First-principles data

According to r²SCAN, cubic Zn3CdO4 [P-43m, No. 215] has a density of 5.987 g/cm³, a mean distance to the nearest neighbour of 2.012 Å, a lattice constant a of 4.693 Å, a mean distance from Zn to its 4 nearest neighbours of 1.988 Å and a mean distance from Cd to its 4 nearest neighbours of 2.177 Å.
According to r²SCAN, rhombohedral Rb4HgSb2 [R-3m, No. 166] has a density of 3.754 g/cm³, a mean distance to the nearest neighbour of 3.285 Å, a lattice constant a of 6.274 Å, a lattice constant c of 30.60 Å and a mean distance from the Rb site to its first shell of neighbours of 4.078 Å.
At the r²SCAN level, trigonal Y2In3Ga3N8 [P3m1, No. 156] shows a density of 5.986 g/cm³, a mean distance to the nearest neighbour of 2.061 Å, a lattice constant a of 3.464 Å, a lattice constant c of 22.51 Å and a mean distance from the Y site to its 4 nearest neighbours of 2.204 Å.
According to r²SCAN, tetragonal Sr2CaInC [P4/mmm, No. 123] has a density of 3.745 g/cm³, a mean distance to the nearest neighbour of 2.859 Å, a lattice constant a of 5.450 Å, a lattice constant c of 5.109 Å and a mean distance from the C site to its 6 nearest neighbours of 2.668 Å.
According to r²SCAN, Ba4SnGe3O12 [P1] has a density of 5.140 g/cm³, a mean distance to the nearest neighbour of 1.953 Å, a lattice constant a of 4.534 Å, a lattice constant b of 5.859 Å, a lattice constant c of 13.11 Å and a mean distance from Ge to its 4 nearest neighbours of 1.768 Å.
According to r²SCAN, orthorhombic HfNbN2 [Pmma, No. 51] has a density of 11.16 g/cm³, a mean distance to the nearest neighbour of 2.235 Å, a lattice constant a of 5.510 Å, a lattice constant b of 3.055 Å, a lattice constant c of 5.292 Å and a mean distance from the Hf site to its 6 nearest neighbours of 2.238 Å.
At the GGA-PBEsol level, tetragonal CoCuSn2 [I-4m2, No. 119] shows a density of 9.087 g/cm³, a mean distance to the nearest neighbour of 2.739 Å, a lattice constant a of 3.873 Å, a lattice constant c of 8.768 Å and a mean distance from the Sn site to its 12 nearest neighbours of 2.863 Å.
According to GGA-PBEsol, rhombohedral Ag5Pb [R32, No. 155] has a density of 11.32 g/cm³, a mean distance to the nearest neighbour of 2.908 Å, a lattice constant a of 5.130 Å, a lattice constant c of 14.41 Å and a mean distance from the Ag site to its 12 nearest neighbours of 2.954 Å.
At the r²SCAN level, Ag3LuBr6 [R3] shows a density of 5.750 g/cm³, a mean distance to the nearest neighbour of 2.773 Å, a lattice constant a of 7.111 Å, a lattice constant c of 19.35 Å and a mean distance from the Ag site to its 6 nearest neighbours of 2.892 Å.
At the r²SCAN level, trigonal Cs3RbNa2P2 [P3m1, No. 156] shows a density of 3.244 g/cm³, a mean distance to the nearest neighbour of 3.327 Å, a lattice constant a of 5.275 Å, a lattice constant c of 12.57 Å, a mean distance from Rb to its 11 nearest neighbours of 3.695 Å and a mean distance from Cs to its 11 nearest neighbours of 3.804 Å.
According to r²SCAN, AgCuScAlS4 [I-4] has a density of 3.682 g/cm³, a mean distance to the nearest neighbour of 2.329 Å, a lattice constant a of 5.597 Å, a lattice constant c of 10.70 Å, a mean distance from Al to its 4 nearest neighbours of 2.265 Å and a mean distance from Sc to its 4 nearest neighbours of 2.472 Å.
At the r²SCAN+rVV10 level, triclinic W3Te4S2 [P1, No. 1] shows a density of 8.776 g/cm³, a mean distance to the nearest neighbour of 2.545 Å, a lattice constant a of 5.887 Å, a lattice constant b of 5.901 Å, a lattice constant c of 7.263 Å and a mean distance from S to its 3 nearest neighbours of 2.402 Å.
According to HSE, trigonal BaHfP2O8 [P-3m1, No. 164] has a density of 4.607 g/cm³, a mean distance to the nearest neighbour of 1.690 Å, a lattice constant a of 5.262 Å, a lattice constant c of 7.602 Å and a mean distance from the Hf site to its 6 nearest neighbours of 2.050 Å.
At the r²SCAN level, hexagonal MgO [P63mc, No. 186] shows a density of 2.817 g/cm³, a mean distance to the nearest neighbour of 1.974 Å, a lattice constant a of 3.234 Å and a mean distance from the Mg site to its 4 nearest neighbours of 1.976 Å. Measurements on MgO (magnesia, Fm-3m) find a density of 3.58 g/cm³.
At the r²SCAN level, orthorhombic CuNi3Al4 [Cmmm, No. 65] shows a density of 6.013 g/cm³, a mean distance to the nearest neighbour of 2.487 Å, a lattice constant a of 5.744 Å, a lattice constant b of 11.54 Å, a lattice constant c of 2.895 Å and a mean distance from the Cu site to its 14 nearest neighbours of 2.682 Å.
At the r²SCAN level, hexagonal ZrW2AlC2 [P63/mmc, No. 194] shows a density of 10.80 g/cm³, a mean distance to the nearest neighbour of 2.268 Å, a lattice constant a of 3.080 Å, a lattice constant c of 19.08 Å and a mean distance from the W site to its 3 nearest neighbours of 2.131 Å.
At the r²SCAN level, orthorhombic CdZnS2 [Pmn21, No. 31] shows a density of 4.505 g/cm³, a mean distance to the nearest neighbour of 2.383 Å, a lattice constant a of 3.955 Å, a lattice constant b of 6.983 Å, a lattice constant c of 6.458 Å and a mean distance from the S site to its 4 nearest neighbours of 2.443 Å.
According to r²SCAN, orthorhombic LaInZnSn [Pmmm, No. 47] has a density of 7.142 g/cm³, a mean distance to the nearest neighbour of 3.269 Å, a lattice constant a of 4.570 Å, a lattice constant b of 4.675 Å, a lattice constant c of 4.765 Å and a mean distance from the Zn site to its 12 nearest neighbours of 3.302 Å.
At the r²SCAN level, orthorhombic Al5N2As3 [Imm2, No. 44] shows a density of 3.823 g/cm³, a mean distance to the nearest neighbour of 2.084 Å, a lattice constant a of 3.625 Å, a lattice constant b of 18.25 Å, a lattice constant c of 5.090 Å and a mean distance from the Al site to its first shell of neighbours of 1.985 Å.
At the r²SCAN level, W2CuCS2 [P3m1] shows a density of 9.823 g/cm³, a mean distance to the nearest neighbour of 2.198 Å, a lattice constant a of 3.382 Å, a lattice constant c of 8.656 Å and a mean distance from the W site to its first shell of neighbours of 2.284 Å.
At the r²SCAN+D3(BJ) level, monoclinic InSb3SSe5 [Cm, No. 8] shows a density of 5.699 g/cm³, a mean distance to the nearest neighbour of 2.708 Å, a lattice constant a of 19.21 Å, a lattice constant b of 3.969 Å, a lattice constant c of 6.978 Å and a β of the conventional cell of 96.59 °.
At the r²SCAN level, orthorhombic OsCu5 [Cmmm, No. 65] shows a density of 11.75 g/cm³, a mean distance to the nearest neighbour of 2.523 Å, a lattice constant a of 3.706 Å, a lattice constant b of 10.63 Å, a lattice constant c of 3.646 Å and a mean distance from the Cu site to its 12 nearest neighbours of 2.566 Å.
At the r²SCAN level, monoclinic Sc3GaN4 [C2/m, No. 12] shows a density of 4.915 g/cm³, a mean distance to the nearest neighbour of 2.198 Å, a lattice constant a of 10.38 Å, a lattice constant b of 3.143 Å, a lattice constant c of 5.470 Å and a β of the conventional cell of 99.11 °.
At the r²SCAN level, ZrNb2WP4 [Pmm2] shows a density of 7.510 g/cm³, a mean distance to the nearest neighbour of 2.532 Å, a lattice constant a of 3.340 Å, a lattice constant b of 3.341 Å, a lattice constant c of 11.59 Å and a mean distance from the Zr site to its 6 nearest neighbours of 2.619 Å.
According to r²SCAN, trigonal KIrS2 [P-3m1, No. 164] has a density of 6.013 g/cm³, a mean distance to the nearest neighbour of 2.600 Å, a lattice constant a of 3.689 Å, a lattice constant c of 6.923 Å and a mean distance from the K site to its 8 nearest neighbours of 3.228 Å.
According to HSE, orthorhombic CaSnPbTe3 [Imm2, No. 44] has a density of 6.220 g/cm³, a mean distance to the nearest neighbour of 3.194 Å, a mean distance from Pb to its 6 nearest neighbours of 3.244 Å and a mean distance from Sn to its 6 nearest neighbours of 3.204 Å.
According to r²SCAN, Ti4NiAg [P4/mmm] has a density of 6.276 g/cm³, a mean distance to the nearest neighbour of 2.713 Å, a lattice constant a of 2.971 Å, a lattice constant c of 10.73 Å and a mean distance from the Ag site to its 12 nearest neighbours of 2.924 Å.
At the rVV10 level, orthorhombic TiTe3 [Cmcm, No. 63] shows a density of 6.248 g/cm³, a mean distance to the nearest neighbour of 2.864 Å, a lattice constant a of 6.027 Å, a lattice constant b of 20.07 Å, a lattice constant c of 3.785 Å and a mean distance from the Te site to its first shell of neighbours of 2.993 Å.
At the GGA-PBEsol level, orthorhombic KLi2Bi [Pmmn, No. 59] shows a density of 3.850 g/cm³, a mean distance to the nearest neighbour of 3.023 Å, a lattice constant a of 4.843 Å, a lattice constant b of 7.104 Å, a lattice constant c of 6.567 Å and a mean distance from the Bi site to its 6 nearest neighbours of 2.856 Å.
At the r²SCAN level, tetragonal NbAg3 [P4/nmm, No. 129] shows a density of 9.742 g/cm³, a mean distance to the nearest neighbour of 2.814 Å and a lattice constant a of 3.423 Å.
According to r²SCAN, altaite (PbTe) (uniaxial strain ∥ [110]: +1.5%) has a density of 7.923 g/cm³, a mean distance to the nearest neighbour of 3.266 Å, a shortest distance from Te to its first shell of neighbours of 3.266 Å, a longest distance from Te to its first shell of neighbours of 3.278 Å and a mean transverse strain of -0.453 %. Measurements on unstrained PbTe (altaite, Fm-3m) find a density of 8.16 g/cm³ (293 K).
According to GGA-PBEsol, tetragonal Ce2NBi [P4/nmm, No. 129] has a density of 8.665 g/cm³, a mean distance to the nearest neighbour of 2.525 Å, a lattice constant a of 4.611 Å, a lattice constant c of 9.072 Å and a mean distance from the Ce site to its first shell of neighbours of 2.396 Å. Experiment gives it a = 4.755, c = 9.388 Å.